Calculated properties

PBEsol run on δ-hafnium(III) nitride, (110) facet, slab thickness = 9.6 Å finished: surface energy σ = 2.98 J m-2
HSE06@PBE run on HfSSe (No. 10), sheet, 3-layer-thick film finished: E_vac − E_CBM = 4.85 eV
vdW-DF-C09 run on 1T-titanium(IV) telluride, sheet, 4-layer-thick film finished: vacuum work function = 4.96 eV; vs measured: TiTe2 (1T-CdI2 type, P-3m1): work function = 5.5 eV ((001) face, very-low-energy electron diffraction)
HSE06@PBE run on Cs2ZrI6 (Fm-3m) finished: computed E_gap = 2.91 eV
HSE06@PBE run on 2H-LiNbS2 (P63/mmc) finished: computed min. direct gap = 2.040 eV
r2SCAN run on K2PbSiTe4 (C2/m) (remark: doubtful: it includes the strain energy of another functional's geometry) finished: ΔEf = -0.51 eV/atom
PBE run on K2TaNbO6 (No. 225) finished: cell volume per atom = 13.1 Å³ per atom
PBE0 run on trigermanium tetranitride (No. 220), neutral missing germanium atom (v_Ge), 28-atom simulation cell (remark: doubtful) finished: computed largest energy gap near the Fermi level = 2.340 eV
PBEsol run on Si2GeSn (P3m1) finished: average DOS within approximately ±0.2 eV of the Fermi level = 0.120 states/eV per atom
r2SCAN run on NbWS2Se2 (No. 8), sheet, layer count 1 (remark: doubtful: it includes the strain energy of another functional's geometry) finished: ΔEf = -0.87 eV/atom
PBE run on PdSb2 (Pa-3), (001) surface, 6.5 Å film (remark: doubtful) finished: average DOS within approximately ±0.2 eV of the Fermi level = 0.285 states/eV per atom
PBEsol run on Cs2PtC2 (No. 164), (11-20) facet, slab thickness = 8.6 Å finished: surface energy σ = 0.37 J m-2